Simulation summary

Compound	Symmetry	System	Functional	Remark	Result	measured
rhombohedral NiZn	No. 166	-	MACE-MPA-0 (machine-learned potential)	-	volume per atom 12.2 A^3/atom	NiZn (Pm-3m): volume 12.30 Å³/atom (diffraction)
monoclinic ScGa3Al4N8	No. 8	-	r2SCAN meta-GGA	-	average of the 4 shortest interatomic distances from the Sc site 2.044 angstrom	-
monoclinic MgZn3O4	No. 8	[010]–[100] shear strain: +1.8%	DFT (PBEsol)	-	calculated E_g (direct) 1.219 eV	Mg0.25Zn0.75O (alloy, wurtzite, P63mc): band gap 3.8 eV (film, 300 K, optical absorption)
tetragonal AgIn2	No. 139	-	DFT (PBEsol)	-	ΔH_f 0.01 eV/atom	-
tetragonal Ni7Au	No. 123	biaxially strained by -4.5% in the (001) plane	EAM (force field)	-	volume per atom 11.2 A^3/atom	-
TiP-type zirconium monoarsenide	-	-	WC	-	ΔH_f -1.23 eV/atom	-
rhombohedral K4CdP2	No. 166	+1.6% strain applied along the [11-20] axis	r2SCAN meta-GGA	without LO-TO splitting	maximum zone-center phonon frequency (no LO-TO splitting) 345 cm⁻¹	unstrained K4CdP2 (R-3m): highest zone-centre phonon 355 cm⁻¹ (powder, far-infrared absorption)
orthorhombic Mg7SiN6	No. 72	biaxially strained by -0.8% in the (001) plane	MACE-MPA-0+D3(BJ) (machine-learned potential)	-	E_strain 1.088 meV atom⁻¹; half-trace of the in-plane stress tensor (compression negative) -1.973 GPa	-